First-principles data

Task: estimate the HSE06+D3(BJ) result for Bi₂OSe₂ [C2/m] (at the lattice parameters of Bi₂OS₂).
Answer: calculated band gap 1.15 eV

Q: What does WC+SOC give for LiSrZrAu [F-43m]?
A: The calculated band gap is 0.00 eV.

Task: estimate the WC result for LaPtGe₃ [I4mm] (-1.5% [001] uniaxial strain).
Answer: calculated band gap 0.00 eV

Task: estimate the DSH result for SrAl₂S₄ [I422] (ε_biax = +0.8% in the (110) plane).
Answer: calculated band gap 5.88 eV

Task: estimate the r2SCAN result for AgMgCuSe₂ [P2/c].
Answer: calculated band gap 1.61 eV

Q: What does HISS give for Cs₂LiTlCl₆ [Fm3̄m] (ε_biax = +1% in the (001) plane)?
A: The calculated band gap is 3.40 eV.

Measurements on SrPtAs (P63/mmc) find a band gap of 0 eV (a metal, no gap).
Q: What does PBEsol give for SrPtAs [P6₃/mmc]?
A: The calculated band gap is 0.00 eV.

When unstrained TaRh (phase not stated) is measured, the band gap is 0 eV (a metal, no gap).
Q: What does HSE06 give for TaRh [Pmma] (at the lattice parameters of MoRh)?
A: The calculated band gap is 0.00 eV.